DFT (PBEsol) predicts that Sr6N2BiSb (Fm-3m) has a cell volume per atom of 27.5 Å³/atom.

r2SCAN+D3(BJ) gives WTiSe3Te (No. 156) a cell volume per atom of 22.3 Å³/atom.

hybrid DFT (HSE06) predicts that GdTaSbO (P4/nmm) has a cell volume per atom of 19.9 Å³/atom.

DFT (r2SCAN) gives MgHfN2 (I41/amd) a cell volume per atom of 11.2 Å³/atom.

r2SCAN+D3(BJ) predicts that SeO2 (Pmc21) (+2% uniaxial strain along [010]) has a cell volume per atom of 14.2 Å³/atom. When unstrained SeO2 (P42/mbc) is measured, the volume is 14.75 Å³/atom (286 K, diffraction).

DFT (r2SCAN) predicts that V10CrMo (No. 12) has a cell volume per atom of 13.3 Å³/atom.

DFT (r2SCAN) gives Sc2S3 (No. 60) a cell volume per atom of 20.5 Å³/atom.

WC predicts that BaAg2Te2 (P-3m1) has a cell volume per atom of 29.7 Å³/atom.